Compound	Space group	lab value	Method	Volume per atom [Å^3/atom]
Tc₅Si₃	P6₃/mcm, hexagonal	-	DFT (r2SCAN)	13.4
TaNb5InSb	Cmmm	-	DFT (r2SCAN)	18.6
Sc₃BN	R3̄m, rhombohedral	-	DFT (r2SCAN)	15.2
MgSiTeO₆	P4₂nm, tetragonal	-	hybrid DFT (HSE06)	9.6
MgAl₂SiAs₄	P4̄2m, tetragonal	-	DFT (r2SCAN)	23.1
ReRuOsB6	P-3m1	-	DFT (r2SCAN)	9.0
K₂CdGeSe₄	I4̄2m, tetragonal	-	r2SCANh	27.7
SO2	Aea2	volume = 18.45 Å³/atom (143 K, diffraction)	optB86b-vdW	17.6
ZnGa₂GeN₄	Pmn2₁, orthorhombic	-	hybrid DFT (HSE06)	11.4
magnesium ditelluride	Pnnm, orthorhombic	MgTe2 (Pa-3): volume = 28.89 Å³/atom (diffraction)	r2SCAN+rVV10	30.0
Li₂BeGeS₄	C222₁, orthorhombic	-	DFT (r2SCAN)	19.0
Sc₁₇Ti₁₈N₃₆	I4̄m2, tetragonal	-	DFT (r2SCAN)	10.4